First-principles data

Within DFT-PBE, cubic perovskite SrCoO3 [Pm-3m] (-0.8% biaxial strain in the (001) plane) is found to have a magnetic moment of 0.5 μB/atom. Experimentally, unstrained SrCoO3 (cubic perovskite, Pm-3m) has a saturation moment per atom of 0.5 μB. Within DFT-PBEsol, monoclinic Ge2NbSi2Ti [C2, No. 5] is found to have a ⟨d_NN⟩ (Nb site, 14-fold coordination) of 2.883 Å. trigonal C2NbSi [P3m1, No. 156] was studied in MS2 (remark: doubtful: it includes the strain energy of another functional's geometry), where its enthalpy of formation equals 0.0 eV/atom. Within DFT-PBE, tetragonal Al2Ru [I4/mmm, No. 139] (+2% strain applied along the [100] axis) (remark: without LO-TO splitting) is found to have a highest-frequency Γ mode without LO–TO splitting of 438 cm-1. MgIn2SiO6 [P-6m2] (on the lattice of CdIn2SiO6) was studied in PBE+D3(BJ), where its average nearest-neighbor distance equals 1.955 Å and its ⟨d_NN⟩ (Mg site, 3-fold coordination) equals 2.005 Å. monoclinic HfPtSe4 [P2/m, No. 10] ((100) in-plane biaxial strain of -3.6%, no out-of-plane cell relaxation) was studied in PBE+D3(BJ), where its average nearest-neighbor distance equals 2.562 Å, its min. Pt–1NN distance equals 2.527 Å and its distance from platinum to the furthest atom in its first coordination sphere equals 2.584 Å. Within vdW-DF-cx, hexagonal ordered InSe0.5S0.5 [P-6m2, No. 187] (external pressure of 1.5 GPa) is found to have a mean atomic volume of 27 Å³ per atom. Within DFT-PBEsol, rhombohedral O6TiV3 [R3, No. 146] is found to have a magnetic moment of 0.1 μB/atom. rhombohedral HfN5Ti2V2 [R3m, No. 160] (under biaxial strain of +1.6% in the (0001) plane) was studied in TPSS, where its electronic density of states near the Fermi level (within about 0.2 eV) equals 0.629 states/eV per atom. trigonal Au3CsO2 [P-3m1, No. 164] was studied in MACE-MPA-0 (machine-learned potential) (remark: doubtful: it relaxed to a cell whose proportions differ from the given one's by over 8%), where its mean atomic volume equals 29 Å³ per atom. Within PBE0@PBE, In2GaAl3N6 [Cm] is found to have a calculated VBM–CBM gap of 3.3 eV. Mn3Fe4Co [C2/m] was studied in DFT-PBEsol, where its mean atomic volume equals 11 Å³ per atom. Within DFT-PBEsol, tetragonal Hf2Hg [I4/mmm, No. 139] is found to have a mean atomic volume of 21 Å³ per atom. tetragonal GeMgO2 [P4mm, No. 99] was studied in rev-vdW-DF2, where its calculated VBM–CBM gap equals 0.9 eV. triclinic CoFeLa2O6 [P-1, No. 2] (+4.5% strain along [100], no Poisson relaxation) was studied in DFT-PBEsol, where its average nearest-neighbor distance equals 2.028 Å, its min. O–1NN distance equals 1.913 Å and its distance from oxygen to the furthest atom in its first coordination sphere equals 2.020 Å. Within PET-OMat-S (machine-learned potential), CuAu-ordered GaP0.5As0.5 is found to have a mean atomic volume of 22 Å³ per atom.